DFT-PBEsol run on β-cobalt aluminide finished: volume per atom = 11 Å³ per atom
rSCAN run on zinc-blende ZnSe, -1% [001] uniaxial strain finished: volume per atom = 23 Å³ per atom [experimental value: unstrained ZnSe (F-43m): volume = 22.55 Å³/atom (diffraction)]
MACE-MPA-0 (machine-learned potential) run on RuAlN2 (P-4m2) (remark: doubtful: it relaxed to a cell whose proportions differ from the given one's by over 8%) finished: volume per atom = 11 Å³ per atom
DFT (LDA) run on K2MgF4 (I4/mmm) finished: volume per atom = 14 Å³ per atom
DFT (r2SCAN) run on epsilon-ZrH2 (I4/mmm), at 15 GPa finished: volume per atom = 8 Å³ per atom [experimental value: ZrH2 (I4/mmm) at ambient pressure: volume = 9.25 Å³/atom (diffraction)]
optB88-vdW run on L12 LiAl3 finished: volume per atom = 17 Å³ per atom
DFT (r2SCAN) run on A15 V3Ir (Pm-3n) finished: volume per atom = 13 Å³ per atom [experimental value: volume = 13.70 Å³/atom (diffraction)]
Vashishta (force field) run on zinc-blende InP (F-43m), at 1.5 GPa finished: volume per atom = 25 Å³ per atom [experimental value: InP (F-43m) at ambient pressure: volume = 25.03 Å³/atom (diffraction)]
DFT (r2SCAN) run on rock-salt ScS (Fm-3m), +2.25% uniaxial strain along [110] finished: volume per atom = 18 Å³ per atom [experimental value: unstrained ScS (Fm-3m): volume = 17.23 Å³/atom (diffraction)]
PET-OMat-S (machine-learned potential) run on NbTa2C3 (P-3m1) finished: volume per atom = 11 Å³ per atom
AM05 run on zinc-blende aluminum arsenide (F-43m), -2.4% [110] uniaxial strain finished: volume per atom = 23 Å³ per atom [experimental value: unstrained AlAs (F-43m): volume = 22.67 Å³/atom (diffraction)]
DFT-PBEsol run on calcium tungstate (CaWO4) (I4_1/amd) finished: volume per atom = 15 Å³ per atom [experimental value: CaWO4 (I41/a): volume = 13.03 Å³/atom (diffraction)]
DFT-PBE run on SrIr2 (Fd-3m) finished: volume per atom = 19 Å³ per atom
DFT-PBE run on ScInN2 (P-4m2), +2.4% [001] uniaxial strain finished: volume per atom = 15 Å³ per atom
DFT-PBEsol run on RuIr (P-6m2) finished: volume per atom = 14 Å³ per atom
DFT-PBE run on fluorite-type platinum dialuminide finished: volume per atom = 18 Å³ per atom [experimental value: volume = 17.20 Å³/atom (diffraction)]
GFN1-xTB (tight binding) run on cubic boron phosphide, +2% [111] uniaxial strain finished: volume per atom = 12 Å³ per atom [experimental value: unstrained BP (F-43m): volume = 11.68 Å³/atom (diffraction)]
DFT (LDA) run on C15 ZrMo2, at 2.5 GPa finished: volume per atom = 17 Å³ per atom [experimental value: ZrMo2 (Fd-3m) at ambient pressure: volume = 18.15 Å³/atom (diffraction)]
DFT-PBEsol run on KNaI2 (P4/mmm) finished: volume per atom = 38 Å³ per atom
DFT-PBE run on VMoN2 (P-6m2) finished: volume per atom = 9 Å³ per atom
DFT-PBE run on AlIn3P4 (P-43m) finished: volume per atom = 25 Å³ per atom
DFT-PBE run on nickel subsulfide (Ni3S2) (R32) finished: volume per atom = 13 Å³ per atom [experimental value: volume = 13.60 Å³/atom (diffraction)]
PET-OMAD-S (machine-learned potential) run on body-centered cubic tungsten, ε_biax = -2% in the (001) plane finished: volume per atom = 15 Å³ per atom [experimental value: unstrained W (Im-3m): volume = 15.85 Å³/atom (298 K, diffraction)]
DFT (LDA) run on dinickel boride (Ni2B) (I4/mcm) finished: volume per atom = 8 Å³ per atom [experimental value: volume = 8.82 Å³/atom (diffraction)]